Calculated properties

At the HISS level, CdI2-type hafnium(IV) telluride (remark: doubtful) shows a calculated bandgap energy of 0.21 eV.
According to r2SCAN+SOC, Hf2ZrTaN4 [P3m1] has a D(E) averaged from about 0.2 eV below to about 0.2 eV above EF of 0.335 states/eV per atom.
According to GGA-PBEsol, HfTi3Ir4 [Imm2, orthorhombic] has a cell volume per atom of 15.2 Å^3/atom.
At the PBEsol+D3(BJ) level, K2ClBr [P4/mmm, tetragonal] shows a cell volume per atom of 30.7 Å^3/atom.
According to PET-OMAD-S (machine-learned potential), RbCsTl2BrCl3 [Pm, monoclinic] (remark: without LO-TO splitting) has a maximum zone-center phonon frequency (no LO-TO splitting) of 138 1/cm.
At the N12 level, Sc6GaN7 [I4/mmm, tetragonal] shows a cell volume per atom of 10.8 Å^3/atom.
According to GGA-PBEsol, Fe5Li [P4/mmm, tetragonal] (remark: doubtful) has a cell volume per atom of 11.1 Å^3/atom.
At the r2SCAN+SOC level, NbGa [Cmcm, orthorhombic] shows a ΔHf of -0.42 eV atom⁻¹.
At the SOGGA level, Ca2H3Br [P-3m1, trigonal] shows a lowest zone-center optical phonon frequency (negative if imaginary) of 111.4 1/cm, a mean clamped-ion dielectric constant of 5.468, a long-wavelength index of refraction (isotropic average) of 2.338 and a birefringence n∥ − n⊥ relative to the optic axis of -0.236.
According to MACE-MPA-0 (machine-learned potential), MnAu2 [I4/mmm] has a lowest zone-center optical phonon frequency (negative if imaginary) of 95.45 1/cm.
At the HSE level, KBeAs [P-6m2, hexagonal] shows an elastic Debye temperature θD of 379.9 K.
According to BLYP, Hf4PdHg [P4/mmm, tetragonal] has a cell volume per atom of 21.6 Å^3/atom.
According to r²SCAN, AgCd2AlSe4 [I-4] (at 2 GPa) (remark: doubtful) has a mean clamped-ion dielectric constant of 6.358 and a long-wavelength index of refraction (isotropic average) of 2.522.
At the GGA-PBEsol level, NiPdSn [I4/mmm, tetragonal] shows a calculated bandgap energy of 0.00 eV.
At the optB88-vdW level, La6AsP3Se2 [C2, monoclinic] shows a D(E) averaged from about 0.4 eV below to about 0.4 eV above EF of 0.366 states/eV per atom.
At the HLE17 level, Fe2Co2PtNi [P4/mmm] shows a net magnetization of 1.72 μB/atom.
At the HSE level, CrRu2Si [R-3m] shows a net magnetization of 0.00 μB/atom.
At the MVS level, LiScPtSn [F-43m, cubic] (remark: doubtful: the run may have ended in a false, metastable or unconverged electronic or spin state) shows a calculated bandgap energy of 0.87 eV.
According to vdW-DF2, Rh3Pt6ZnCd2 [C2/m, monoclinic] has a D(E) averaged from about 0.4 eV below to about 0.4 eV above EF of 1.007 states/eV per atom and an enthalpy of mixing ΔH_mix from the Cmmm end members RhPt2Zn and RhPt2Cd of 4.688 meV/atom.
According to r²SCAN, AlB3AsSb3 [Pmm2] has a calculated bandgap energy of 0.73 eV.
According to LC-ωPBE, Pb3Zn2S2Se3 [R3m, rhombohedral] (lattice fixed to that of Pb3Sn2S2Se3) has a calculated direct gap Eg,dir of 4.775 eV.
According to HSE06+D3(BJ), cinnabar (HgS) [P3221] (+0.8% biaxial strain in the (11-20) plane) has a cell volume per atom of 23.2 Å^3/atom. Measurements on unstrained HgS (P3221) find a volume of 23.55 Å³/atom (diffraction).
According to BEEF-vdW, Au4Al3 [I4/mmm, tetragonal] has a D(E) averaged from about 0.2 eV below to about 0.2 eV above EF of 0.222 states/eV per atom.
According to r²SCAN, Au3Cu5 [Cmmm, orthorhombic] (biaxial ε∥ = +2.4%, (001) plane) has a D(E) averaged from about 0.2 eV below to about 0.2 eV above EF of 0.254 states/eV per atom, an E_strained − E_unstrained of 5.409 meV/atom and an average in-plane normal stress (+ tensile, − compressive) of 2.136 GPa.